Computed values

* orthorhombic Cd$_{3}$ZnTe$_{2}$Se$_{2}$ (No. 38): WC calculated band gap E$_{g}$ 0.3 eV
* K2TaNbO6 (P4mm): DFT-PBEsol calculated band gap E$_{g}$ 1.8 eV [measured: KTa0.5Nb0.5O3 (alloy): band gap 3.6 eV]
* orthorhombic SnSiO$_{4}$ (No. 65), fixed SnGeO$_{4}$ cell: GW (G0W0@PBEsol) calculated band gap E$_{g}$ 2.3 eV
* monoclinic chromium telluride (Cr$_{5}$Te$_{8}$) (No. 12), (001) in-plane biaxial strain of -1%: DFT (LDA) calculated band gap E$_{g}$ 0.0 eV
* rocksalt baria (No. 225): DFT-r2SCAN calculated band gap E$_{g}$ 2.4 eV [measured: band gap 3.95 eV]
* InBN2 (I-42d): HSE06@PBE calculated band gap E$_{g}$ 2.8 eV
* Al2PAs (R3m), +0.5% biaxial strain in the (0001) plane: PBE+D3 calculated band gap E$_{g}$ 1.4 eV
* HfZrBr3Cl3 (P31m), at 2 GPa: PBE+D3(BJ) calculated band gap E$_{g}$ 0.0 eV
* orthorhombic niobium molybdenum sulfide (Nb$_{3}$MoS$_{8}$) (No. 25), uniaxial strain ε = +1% along [001]: rev-vdW-DF2 calculated band gap E$_{g}$ 0.0 eV
* rhombohedral elemental bismuth, [1$\bar{1}$00]–[0001] shear strain: +3%: revPBE+D3(BJ) calculated band gap E$_{g}$ 0.0 eV [measured: unstrained Bi (R-3m): smallest direct gap 0.01 eV (semimetal, gap at L point, approximate)]
* tetragonal lead cadmium fluoride (PbCdF$_{4}$) (No. 123), uniaxial strain ε = +3% along [110]: GLLB-SC calculated band gap E$_{g}$ 5.1 eV
* orthorhombic silicon(IV) oxide (SiO$_{2}$) (No. 20), uniaxial strain ε = +1% along [001]: WC calculated band gap E$_{g}$ 5.7 eV [measured: unstrained SiO2 (amorphous, fused silica): band gap 9.0 eV (298 K)]
* orthorhombic HfZrGe$_{2}$O$_{8}$ (No. 38): DFT-r2SCAN calculated band gap E$_{g}$ 1.6 eV
* tetragonal lead metastannate (PbSnO$_{3}$) (No. 99), fixed PbTiO$_{3}$ cell: GW (G0W0@LDA) calculated band gap E$_{g}$ 3.6 eV [measured: unstrained PbSnO3 (Fd-3m): band gap 2.8 eV (powder, UV-vis diffuse reflectance)]
* hexagonal LuZn$_{3}$PAs$_{2}$ (No. 187), uniaxial strain ε = -0.5% along [0001]: PBE0@PBE calculated band gap E$_{g}$ 2.2 eV
* La2BiAlO6 (C2/m): PBEsol0 calculated band gap E$_{g}$ 4.1 eV
* Zn₂AsBr (R3m, No. 160), shear strain of +0.75% between the [0001] and [11̄00] directions: optB88-vdW calculated band gap E$_{g}$ 0.0 eV
* tetragonal bismuth vanadium tetraoxide (BiVO$_{4}$) (No. 125), uniaxial strain ε = +2.4% along [100]: DFT-r2SCAN calculated band gap E$_{g}$ 1.7 eV
* tungsten zirconium selenide (WZrSe$_{4}$), 2D sheet: HSE03 calculated band gap E$_{g}$ 0.0 eV
* rhombohedral lithium tantalum niobium oxide (Li$_{2}$TaNbO$_{6}$) (No. 146), (0001) in-plane biaxial strain of +1.5%: HSE06@PBE calculated band gap E$_{g}$ 6.0 eV
* rocksalt manganese monotelluride (No. 225), fixed CrTe cell: HSEsol calculated band gap E$_{g}$ 0.0 eV [measured: unstrained MnTe (P63/mmc): band gap 1.27 eV]
* trigonal tin germanide (SnGe$_{15}$) (No. 156): DFT (LDA) calculated band gap E$_{g}$ 0.0 eV
* rhombohedral indium gallium aluminum antimonide (InGa$_{2}$AlSb$_{4}$) (No. 160): DFT-PBE calculated band gap E$_{g}$ 0.0 eV
* trigonal silver aluminium oxide (AgAlO$_{2}$) (No. 156): DFT (LDA) calculated band gap E$_{g}$ 0.0 eV [measured: AgAlO2 (Pna21): band gap 2.8 eV (powder)]
* InGaSe2, sheet: DFT-PBE calculated band gap E$_{g}$ 1.8 eV
* Pt2S3Se (P3m1): HSE06@PBE calculated band gap E$_{g}$ 0.7 eV
* Cd3SeTe2 (P3m1), +1% uniaxial strain along [0001]: HSE06@PBE calculated band gap E$_{g}$ 0.9 eV
* SnGe3Si8 (P3m1), -1.2% biaxial strain in the (0001) plane: GFN1-xTB (tight binding) calculated band gap E$_{g}$ 0.0 eV
* trigonal copper bismuth oxide (CuBiO$_{2}$) (No. 156): GW (G0W0@PBE) calculated band gap E$_{g}$ 1.4 eV
* monoclinic lutetium gallium aluminum oxide (LuGaAl$_{2}$O$_{6}$) (No. 8): DFT-PBE calculated band gap E$_{g}$ 3.3 eV
* tetragonal zinc mercury iodide (ZnHgI$_{4}$) (No. 115), (001) in-plane biaxial strain of +2.4%: HSE06@PBE calculated band gap E$_{g}$ 2.4 eV
* Cs4Br3Cl (Im-3m): GW (G0W0@PBE) calculated band gap E$_{g}$ 7.1 eV